Computed values

According to r²SCAN+rVV10, Zn2SnGeN4 (Pmn21) has a formation energy of -0.26 eV/atom.
According to r2SCAN meta-GGA, the (0 0 1) facet of monoclinic CaLiB9 (C2/m, no. 12) has a surface energy γ of 2.01 J/m^2.
According to r2SCAN meta-GGA, trigonal Hf2Rb4B7N7F12 (P3, no. 143) has a formation energy of -2.65 eV/atom.
According to r2SCAN meta-GGA, CaNi4Zn8 (I4/mmm) has an average volume per atom of 13.8 Å³/atom.
At the r2SCAN meta-GGA level, Ba4Ge3O10 (C2/c) shows a crystal density of 5.37 g/cm^3, an energy above the convex hull of competing phases of 39 meV per atom and a cohesive energy of 5.39 eV/atom.
According to GW (G0W0 from r²SCAN), trigonal Nd2O2S (neodymium oxysulfide) (P-3m1, no. 164) (remark: 4f levels left out) has a calculated electronic band gap of 4.64 eV. Measurements on it find a band gap of 4.28 eV (optical band gap).
According to r2SCAN meta-GGA, orthorhombic Fe6Cd5O14 (Cmc2_1, no. 36) has a formation energy of -1.43 eV/atom.
According to HSE06 hybrid DFT, NASICON-type magnesium titanium phosphate has a calculated electronic band gap of 4.40 eV.
At the r²SCAN+D4 level, 1T-niobium ditelluride shows a G-modulus of 23 GPa and a Young's modulus E of 54 GPa.
At the r2SCAN meta-GGA level, the (1 3 1) facet of monoclinic Hf5MgN6 (C2/m, no. 12) shows a surface energy γ of 1.65 J/m^2.
According to band alignment in G0W0 (on r²SCAN's bands), the (-112) surface of Tl8Al4Si2Te3Se11 (P1) has a G₀W₀ ionisation potential (IP) of 6.35 eV and a one-shot GW electron affinity at the most stable facet of 4.58 eV.
According to r2SCAN meta-GGA, the (1 1 0) facet of tetragonal Zr4CN (I4_1md, no. 109) has a workfunction of 3.14 eV.
At the HSE06 hybrid DFT level, monoclinic Hf9Mg6N16 (P2, no. 3) shows an average volume per atom of 11.6 Å³/atom.
According to r2SCAN meta-GGA, hexagonal SnAuEr (P6_3mc, no. 186) has a compression modulus of 89 GPa.
At the r2SCAN meta-GGA level, Sr2FeTiO6 (I4/m) shows a net magnetization of 0.00 μ_B/atom.
At the r2SCAN meta-GGA level, interstitial H in orthorhombic Pd2LaCa (Pmc2_1, no. 26) shows an Eb of one added H atom of 0.38 eV, a volume occupied by a single inserted H atom of 1.9 Å³ and a total magnetic moment of the cell with one extra H atom relative to the pristine cell of 0.00 Bohr magnetons.
According to r²SCAN+rVV10, Zn2SbN3 (C2/m) has a formation energy of 0.16 eV/atom.
At the r2SCAN meta-GGA level, Sr3PbN (Pm-3m) shows a crystal density of 5.54 g/cm^3, an energy above the convex hull of competing phases of 6 meV per atom, a cohesive energy of 3.36 eV/atom and a Fermi-level density of states of 0.70 per eV per atom.
According to r2SCAN meta-GGA, tetragonal CuPd6Sc8Ba2Sb8S2 (P-4m2, no. 115) has a net magnetization of 0.00 μ_B/atom.
At the r2SCAN meta-GGA level, orthorhombic MoTaS4 (Pmma, no. 51) shows a largest atom-resolved magnetic moment of 0.27 Bohr magnetons, a net magnetization of 0.00 T and a FM stabilisation energy against the most favourable competing order of -13 meV per magnetic atom.
At the r2SCAN meta-GGA level, hexagonal Zr2HfMgN4 (P6_3/mmc, no. 194) shows a calculated electronic band gap of 0.00 eV.
At the r2SCAN meta-GGA level, rhombohedral PaAgO3 (R-3c, no. 167) shows a net magnetization of 0.00 μ_B/atom.
At the r2SCAN meta-GGA level, tetragonal In2Mg3P4 (P-42c, no. 112) shows a formation energy of -0.49 eV/atom.
According to r²SCAN+rVV10, hexagonal CoSc6Te2 (P-62m, no. 189) (remark: the magnetic order is undecided) has a largest atom-resolved magnetic moment of 0.81 Bohr magnetons, a net magnetization of 0.10 T, an abs((N_↑ − N_↓)/(N_↑ + N_↓)) at EF of 11 % and a FM stabilisation energy against the most favourable competing order of 1 meV per magnetic atom.
At the r2SCAN meta-GGA level, the (111) surface of Ag2W2O7 (Fd-3m) shows a surface energy γ of 0.86 J/m^2.
According to r²SCAN+U, monoclinic Mo2TaCrO10 (P2_1/m, no. 11) has a formation energy of -2.27 eV/atom.
At the r2SCAN meta-GGA level, Ta9As2S6 (P-62m) shows a calculated electronic band gap of 0.00 eV.
At the r²SCAN+rVV10 level, the (11-20) surface of ZnInAsSe (R3m) shows a surface energy γ of 0.57 J/m^2.
At the r2SCAN meta-GGA level, the (102) surface of ScHf3C4 (P2/m) shows a surface energy γ of 1.72 J/m^2.
At the the study of adsorption in HSE06 (starting from r²SCAN's structures) level, the (1 0 0) facet of tetragonal Be2GeSiP4 (I-4, no. 82) (slab: large) shows a HSE06 adsorption energy of CO of -0.99 eV.
At the r2SCAN meta-GGA level, orthorhombic PdNiW (Pmmn, no. 59) shows a formation energy of -0.01 eV/atom.
At the r2SCAN meta-GGA level, tetragonal Pt2RhCr2 (I4/mmm, no. 139) shows a crystal density of 14.00 g/cm^3, an energy above the convex hull of competing phases of 60 meV per atom, a cohesive energy of 5.08 eV/atom and a Fermi-level density of states of 0.55 per eV per atom.